Calculations on In7GaP5Sb3 in R3m (-0.75% biaxial strain in the (0001) plane) with GGA-PBEsol yield a mean atomic volume of 27.6 Å3/atom.
Calculations on TlLi₂BiCl₆ in R3̄, rhombohedral with SevenNet-0 (machine-learned potential) yield a mean atomic volume of 29.8 Å3/atom.
With r²SCAN, we obtain for UCd₂O₅ in C2/c, monoclinic ((001)-plane biaxial strain: +2%) a mean atomic volume of 14.8 Å3/atom.
Calculations on FePtPdNi in P2/m, monoclinic with r²SCAN yield a mean atomic volume of 13.5 Å3/atom.
With r²SCAN, we obtain for V₃FeN in Cmcm, orthorhombic a mean atomic volume of 10.9 Å3/atom.
With r²SCAN, we obtain for Sn6GeSi5 in P3m1 (+1.5% biaxial strain in the (11-20) plane) a mean atomic volume of 27.9 Å3/atom.
With MACE-MPA-0+D3(BJ) (machine-learned potential), we obtain for tetragonal CHN (at 2 GPa) a mean atomic volume of 9.6 Å3/atom.
With LDA, we obtain for K₃Na₂AuO₂Te in P4̄m2, tetragonal ((001)-plane biaxial strain: -1%) a mean atomic volume of 24.5 Å3/atom.
With SevenNet-l3i5 (machine-learned potential), we obtain for Y₂PbC in P6₃/mmc, hexagonal a mean atomic volume of 23.0 Å3/atom.
With MACE-MPA-0 (machine-learned potential), we obtain for EuNi₄Sb₂ in I4/mcm, tetragonal a mean atomic volume of 17.1 Å3/atom.
With GGA-PBEsol, we obtain for magnetite (Fe3O4) in Fd-3m a mean atomic volume of 10.1 Å3/atom. In experiments on Fe3O4 (Fd-3m), the volume is 10.53 Å³/atom (10 K, diffraction).
With r²SCAN, we obtain for Sc₃RuCoAl₃Ga in P6̄, hexagonal a mean atomic volume of 16.6 Å3/atom.
With r2SCAN+D3(BJ)-ATM, we obtain for Na₂UO₄ in Pbam, orthorhombic a mean atomic volume of 13.6 Å3/atom. As measured, Na2UO4 (Pccn) has a volume of 14.49 Å³/atom (diffraction).
With HSE12s, we obtain for NbIrSi in Pnma, orthorhombic a mean atomic volume of 14.5 Å3/atom. As measured, it has a volume of 14.76 Å³/atom (diffraction).
Calculations on NaAuSe in Cmcm, orthorhombic with GGA-PBEsol (remark: doubtful: it relaxed to a cell whose proportions differ from the given one's by over 8%) yield a mean atomic volume of 24.1 Å3/atom.
With GGA-PBEsol, we obtain for KAsF₄ in Pmn2₁, orthorhombic a mean atomic volume of 14.5 Å3/atom.